Task: estimate the r²SCAN result for nitratine (NNaO3) [R-3c] (uniaxial strain ∥ [11-20]: +0.5%).
Answer: cell parameter a 5.066 Å, cell parameter along the c axis 16.22 Å, ρ 2.342 g cm⁻³, mean nearest-neighbour distance 1.480 Å, shortest Na–X distance (X in the first shell) 2.366 Å and longest Na–X distance (X = first-shell neighbor) 2.370 Å
When unstrained NNaO3 (R-3c) is measured, the density is 2.3 g/cm³ (298 K). When unstrained NNaO3 (calcite type, R-3c) is measured, a = 5.07, c = 16.81 Å (single crystal, Laue X-ray diffraction).

Q: What does PBEsol give for cubic perovskite O3RuSr?
A: The cell parameter a is 3.911 Å, the ρ is 6.569 g cm⁻³, the mean nearest-neighbour distance is 2.118 Å, the shortest O–X distance (X in the first shell) is 1.956 Å and the longest O–X distance (X = first-shell neighbor) is 1.956 Å.
In the lab, O3RuSr (orthorhombic, Pnma) shows a density of 6.484 g/cm³.

Task: estimate the PBEsol result for La2AlNiO6 [P4/mmm].
Answer: cell parameter a 3.796 Å, cell parameter along the c axis 7.517 Å, ρ 7.043 g cm⁻³, mean nearest-neighbour distance 2.038 Å, shortest O–X distance (X in the first shell) 1.869 Å and longest O–X distance (X = first-shell neighbor) 1.898 Å

Q: What does PBE give for Cr2Ge2Hf [P2/c]?
A: The cell parameter a is 5.196 Å, the unit cell dimension b is 7.811 Å, the cell parameter along the c axis is 7.510 Å and the conventional unit cell angle β is 90.10 °.

Q: What does PBE give for Cd3SeTe2 [P3m1] (uniaxial strain ∥ [1-100]: +1%)?
A: The cell parameter a is 4.614 Å, the cell parameter along the c axis is 11.20 Å, the ρ is 5.440 g cm⁻³, the mean nearest-neighbour distance is 2.775 Å, the shortest Te–X distance (X in the first shell) is 2.840 Å and the longest Te–X distance (X = first-shell neighbor) is 2.866 Å.

Task: estimate the PBEsol result for Pb2ZrTiO6 [P4mm].
Answer: cell parameter a 5.634 Å, cell parameter along the c axis 4.265 Å, ρ 7.968 g cm⁻³ and mean nearest-neighbour distance 2.038 Å

Task: estimate the PBE result for Cd4Mn2Se3Te3 [Pm] (under biaxial strain of -1.2% in the (001) plane).
Answer: cell parameter a 7.651 Å, unit cell dimension b 4.431 Å, cell parameter along the c axis 10.99 Å, ρ 5.254 g cm⁻³, mean nearest-neighbour distance 2.666 Å and shortest Te–X distance (X in the first shell) 2.714 Å

Q: What does PBEsol give for La2Li2O10Ti3 [I4/mmm] (under 12 GPa)?
A: The cell parameter a is 3.808 Å, the cell parameter along the c axis is 24.18 Å, the ρ is 5.639 g cm⁻³, the mean nearest-neighbour distance is 1.939 Å, the shortest Li–X distance (X in the first shell) is 1.927 Å and the longest Li–X distance (X = first-shell neighbor) is 1.927 Å.
In the lab, La2Li2O10Ti3 (I4/mmm) at ambient pressure shows a = 3.83, c = 26.56 Å (powder X-ray diffraction).

Q: What does PBEsol give for CrHf3Mo2N6 [P3m1] (uniaxial strain ∥ [11-20]: -1%) (remark: not the ground state)?
A: The cell parameter a is 2.952 Å, the cell parameter along the c axis is 16.77 Å, the ρ is 11.40 g cm⁻³, the mean nearest-neighbour distance is 2.176 Å, the shortest Hf–X distance (X in the first shell) is 2.221 Å and the longest Hf–X distance (X = first-shell neighbor) is 2.269 Å.

Q: What does PBE+D3(BJ) give for MoS8V2W [P-6m2] (uniaxial strain ∥ [1-100]: +1%)?
A: The cell parameter a is 3.168 Å, the cell parameter along the c axis is 23.64 Å, the ρ is 5.190 g cm⁻³, the mean nearest-neighbour distance is 2.372 Å, the shortest S–X distance (X in the first shell) is 2.342 Å and the longest S–X distance (X = first-shell neighbor) is 2.412 Å.

Task: estimate the r²SCAN result for calcite-type CO3Sr (uniaxial strain ∥ [1-100]: -3%).
Answer: cell parameter a 5.120 Å, cell parameter along the c axis 18.65 Å, ρ 3.407 g cm⁻³, mean nearest-neighbour distance 1.535 Å, shortest C–X distance (X in the first shell) 1.292 Å and longest C–X distance (X = first-shell neighbor) 1.292 Å
In the lab, unstrained CO3Sr (strontianite, Pnma) shows a density of 3.72 g/cm³.

Task: estimate the PBEsol result for NW [P63mc] (under biaxial strain of -1.2% in the (0001) plane).
Answer: cell parameter a 2.855 Å, cell parameter along the c axis 6.470 Å, ρ 14.39 g cm⁻³, mean nearest-neighbour distance 1.997 Å, shortest W–X distance (X in the first shell) 1.997 Å and longest W–X distance (X = first-shell neighbor) 2.061 Å
Experiment gives unstrained NW (phase not stated) a density of 15940 kg/m³.